First-principles data

Formula & Symmetry & System & Method & Result & measured \\
\hline
C15 LaNi2 & - & - & hybrid DFT (HSE06) & cell volume per atom 16.4 Å3/atom & volume = 15.86 Å³/atom (diffraction) \\
Ni2Cu3 & Immm & (100) in-plane biaxial strain of +1% & MEAM (force field) & E_strain 2.064 meV per atom; half-trace of the in-plane stress tensor (compression negative) 2.858 GPa & - \\